Calculated properties

Q: What does MVS give for BaSrAl4S4Se4 in C222 (at 6 GPa)?
A: The calculated smallest direct gap is 4.026 eV.

Task: estimate the r2SCAN0 result for wurtzite indium phosphide (+1.5% axial strain in the [1-100] direction).
Answer: calculated smallest direct gap 2.373 eV, energy relative to the unstrained cell 1.755 meV/atom and uniaxial stress, positive in tension 1.497 GPa
Measurements on InP (P63mc) find a band gap of 1.42 eV (nanostructure, 300 K, photoluminescence).

Task: estimate the PET-OMat-S (machine-learned potential) result for hcp In in P63/mmc (remark: without LO-TO splitting).
Answer: highest zone-center phonon 100 cm-1

Task: estimate the B1WC result for PbGe3Sn2S2Se4 in Amm2.
Answer: calculated band gap 0.79 eV